Li₈B₂O₇ (space group P2) by r²SCAN → volume 9 Å³ per atom
TaMoS (space group P4/nmm) by r²SCAN+rVV10 → volume 17 Å³ per atom
farringtonite (tribasic magnesium phosphate) by r²SCAN+rVV10 → volume 12 Å³ per atom [measured: volume = 12.18 Å³/atom (diffraction)]
GdMgAu₂ (space group Fm-3m) by PBE → volume 21 Å³ per atom
BaCoN (space group Pnma) by r²SCAN → volume 21 Å³ per atom
SrRh5Si3 (space group Cmcm) by r²SCAN → volume 17 Å³ per atom
AlCrO₃ (space group R3c) by r²SCAN → volume 9 Å³ per atom
Mn₃BiSb₂ (space group Cmcm) by r²SCAN → volume 23 Å³ per atom